Computed values

When hafnium disilicide [No. 70] is calculated with r²SCAN, the mean atomic volume is 16.0 Å3/atom. As measured, HfSi2 (Cmcm) has a volume of 16.23 Å³/atom (diffraction). When La3 O1 Ti1 [No. 221] is calculated with r²SCAN+rVV10, the mean atomic volume is 25.8 Å3/atom. When Ca1 Na1 P1 [No. 216] is calculated with r²SCAN0, the mean atomic volume is 25.7 Å3/atom. We ran r²SCAN on Zr7Te [Fm-3m] and found that its mean atomic volume is 22.6 Å3/atom. We ran r²SCAN on Be1 Cu2 Ge1 Te4 [No. 121] and found that its mean atomic volume is 25.7 Å3/atom. When Cr2 Fe5 Li5 O12 [No. 5] is calculated with r²SCAN+U, the mean atomic volume is 9.0 Å3/atom. When Cu2 Mg1 Si1 Te4 [No. 121] is calculated with HSE06, the mean atomic volume is 28.0 Å3/atom. We ran r²SCAN+rVV10 on roquesite (copper indium sulfide) and found that its mean atomic volume is 20.9 Å3/atom. In experiments on it, the volume is 21.04 Å³/atom (diffraction). We ran r²SCAN on Ba1 Cd1 S2 [No. 62] and found that its mean atomic volume is 27.3 Å3/atom. When Ba1 Cd1 S2 (Pnma) is measured, the volume is 26.38 Å³/atom (diffraction). We ran r²SCAN on Ag1 Ca2 Pt1 [No. 11] and found that its mean atomic volume is 24.3 Å3/atom. When SrBiSb [Cmcm] is calculated with r²SCAN+rVV10, the mean atomic volume is 32.2 Å3/atom. When La5InTe4 [I4/m] is calculated with GGA-PBEsol, the mean atomic volume is 32.9 Å3/atom.